Cs2MnF5 [P4/mmm] was studied in HSE, where its unit-cell edge length a equals 6.474 angstrom, its cell parameter along the c axis equals 4.269 angstrom, its D_calc equals 3.858 g/cm3 and its ⟨d_NN⟩ equals 2.218 angstrom. Measurements on Cs2MnF5 (P4/mmm) find a = 6.42, c = 4.229 Å (298 K, X-ray diffraction). Cd2SeTe [Pmn21] was studied in r²SCAN, where its unit-cell edge length a equals 4.495 angstrom, its unit cell dimension b equals 8.990 angstrom, its cell parameter along the c axis equals 6.314 angstrom, its D_calc equals 5.615 g/cm3 and its ⟨d_NN⟩ equals 2.701 angstrom. Within GGA-PBEsol, Mg3Zn2S3Se2 [R3m] (-2.25% strain applied along the [1-100] axis) is found to have a unit-cell edge length a of 3.939 angstrom, a cell parameter along the c axis of 49.09 angstrom, a D_calc of 3.402 g/cm3, a ⟨d_NN⟩ of 2.386 angstrom, a d_min(Mg–first shell) of 2.426 angstrom and a distance from Mg to its farthest first-shell neighbor of 2.579 angstrom. Li5PS [P4/mmm] was studied in r²SCAN, where its unit-cell edge length a equals 4.065 angstrom, its cell parameter along the c axis equals 5.986 angstrom, its D_calc equals 1.641 g/cm3 and its ⟨d_NN⟩ equals 2.496 angstrom. Within r²SCAN, GaBr2I [P63/mmc] (-1% biaxial strain in the (11-20) plane) is found to have a unit-cell edge length a of 4.676 angstrom, a cell parameter along the c axis of 17.07 angstrom, a D_calc of 3.599 g/cm3, a ⟨d_NN⟩ of 2.824 angstrom, a d_min(Ga–first shell) of 3.126 angstrom and a distance from Ga to its farthest first-shell neighbor of 3.134 angstrom. Within r²SCAN, Y2PdAg [P4/mmm] is found to have a unit-cell edge length a of 3.566 angstrom, a cell parameter along the c axis of 7.113 angstrom, a D_calc of 7.199 g/cm3 and a ⟨d_NN⟩ of 3.064 angstrom. BaCaAu2 [P4/mmm] was studied in r²SCAN, where its unit-cell edge length a equals 3.823 angstrom, its cell parameter along the c axis equals 7.524 angstrom, its D_calc equals 8.629 g/cm3 and its ⟨d_NN⟩ equals 3.211 angstrom. GaAl2As3 [P3m1] (+0.8% biaxial strain parallel to (11-20)) was studied in GGA-PBEsol, where its unit-cell edge length a equals 4.041 angstrom, its cell parameter along the c axis equals 9.925 angstrom, its D_calc equals 4.149 g/cm3, its ⟨d_NN⟩ equals 2.467 angstrom, its d_min(Ga–first shell) equals 2.470 angstrom and its distance from Ga to its farthest first-shell neighbor equals 2.480 angstrom. Within r²SCAN, LaCr2Si2C [P4/mmm] (-0.5% strain applied along the [001] axis) is found to have a unit-cell edge length a of 4.004 angstrom, a cell parameter along the c axis of 5.406 angstrom, a D_calc of 5.960 g/cm3, a ⟨d_NN⟩ of 2.267 angstrom, a d_min(Si–first shell) of 2.448 angstrom and a distance from Si to its farthest first-shell neighbor of 3.162 angstrom. As measured, unstrained LaCr2Si2C (P4/mmm) has a = 4.063, c = 5.43 Å (polycrystal, powder XRD). Within r²SCAN, LaRh2Pt3 [Cmmm] is found to have a unit-cell edge length a of 5.326 angstrom, a unit cell dimension b of 9.380 angstrom, a cell parameter along the c axis of 4.351 angstrom, a D_calc of 14.21 g/cm3 and a ⟨d_NN⟩ of 2.738 angstrom. B2NP [P-4m2] (at 4 GPa) was studied in HSE, where its unit-cell edge length a equals 2.868 angstrom, its cell parameter along the c axis equals 4.106 angstrom, its D_calc equals 3.274 g/cm3, its ⟨d_NN⟩ equals 1.717 angstrom, its d_min(P–first shell) equals 1.875 angstrom and its distance from P to its farthest first-shell neighbor equals 1.875 angstrom. Ti2Cd [C2/m] was studied in GGA-PBEsol, where its unit-cell edge length a equals 3.984 angstrom, its unit cell dimension b equals 4.009 angstrom, its cell parameter along the c axis equals 6.902 angstrom, its D_calc equals 6.549 g/cm3, its ⟨d_NN⟩ equals 2.802 angstrom and its mean Cd–neighbor distance (4 nearest neighbors) equals 2.826 angstrom. Within r²SCAN, Cs3RbSe2 [P-4m2] (at 0.5 GPa) is found to have a unit-cell edge length a of 5.842 angstrom, a cell parameter along the c axis of 8.259 angstrom, a D_calc of 3.783 g/cm3, a ⟨d_NN⟩ of 3.567 angstrom and a mean distance d_avg of the 8 nearest atoms from the Se site of 3.577 angstrom. MgCd4Se5 [R3m] was studied in r²SCAN, where its unit-cell edge length a equals 4.312 angstrom, its cell parameter along the c axis equals 52.77 angstrom, its D_calc equals 5.093 g/cm3 and its ⟨d_NN⟩ equals 2.630 angstrom. ZrHfNbN3 [P3m1] (-0.75% biaxial strain parallel to (0001)) was studied in r²SCAN, where its unit-cell edge length a equals 3.170 angstrom, its cell parameter along the c axis equals 7.835 angstrom, its D_calc equals 9.854 g/cm3, its ⟨d_NN⟩ equals 2.227 angstrom, its d_min(Nb–first shell) equals 2.223 angstrom and its distance from Nb to its farthest first-shell neighbor equals 2.261 angstrom. Si (silicon) [C2/m] (+3% biaxial strain parallel to (001)) was studied in r²SCAN, where its unit-cell edge length a equals 14.24 angstrom, its unit cell dimension b equals 3.963 angstrom, its cell parameter along the c axis equals 6.223 angstrom, its D_calc equals 2.140 g/cm3, its ⟨d_NN⟩ equals 2.352 angstrom and its d_min(Si–first shell) equals 2.312 angstrom. Experiment gives unstrained Si (diamond, Fd-3m) a density of 2328 kg/m³ (298 K).